DFT results

Calculations on tetragonal chromium monoboride with r2SCAN meta-GGA yield a ΔVZP/V_static of 0.93 % of volume, an average atomic volume at 300 K of 8.34 A^3/atom, a theoretical density at a temperature of 300 K of 6.25 g/cm3, a static bulk modulus of 259 GPa, a B(0 K) of 247 GPa and a B(300 K) of 243 GPa. Measurements on it find a density of 6.14 g/cm³ (tetragonal, theoretical density). Measurements on CrB (Cmcm) find a volume of 8.50 Å³/atom (diffraction) and a bulk modulus of 269 GPa (powder, X-ray diffraction under hydrostatic compression).
With r2SCAN meta-GGA, we obtain for BiRuS (space group P2_1/c) a phonon free energy at 50 K of 38 meV/atom, a phonon free energy at 100 K of 35 meV/atom, a phonon free energy at 200 K of 19 meV/atom, a phonon free energy at 298 K of -8 meV/atom, a phonon free energy at 600 K of -129 meV/atom and a phonon free energy at 1000 K of -350 meV/atom.